Calculated properties

HSE06+D3 gives orthorhombic C2H6O2S (space group No. 63) (remark: doubtful: two programs disagree under rVV10) a lattice constant a of 7.083 Å and a lattice constant c of 7.183 Å. Experiment gives C2H6O2S (Cmcm) a = 7.129, b = 7.932, c = 7.177 Å (4 K, diffraction, on the paper's own axes).

r2SCAN predicts that orthorhombic GaAgBa4O6 (space group No. 63) (at a pressure of 20 GPa) has a lattice constant a of 12.92 Å, a lattice constant b of 5.374 Å, a lattice constant c of 10.41 Å, a density of 7.561 g/cm³, a mean distance to the nearest neighbour of 2.134 Å and a mean distance from the Ga site to its 4 nearest neighbours of 1.879 Å.

r2SCAN predicts that hexagonal Ti4PbZnN2 (space group No. 187) ((0001) biaxial strain, ε = +0.8%) has a lattice constant a of 3.124 Å, a lattice constant c of 13.41 Å, a density of 7.208 g/cm³, a mean distance to the nearest neighbour of 2.300 Å, a shortest distance from Ti to its first shell of neighbours of 2.093 Å and a longest distance from Ti to its first shell of neighbours of 2.102 Å.

r2SCAN gives trigonal Al3GaB2N6 (space group No. 156) (at a pressure of 10 GPa) a lattice constant a of 2.916 Å, a lattice constant c of 14.29 Å, a density of 4.045 g/cm³ and a mean distance to the nearest neighbour of 1.705 Å.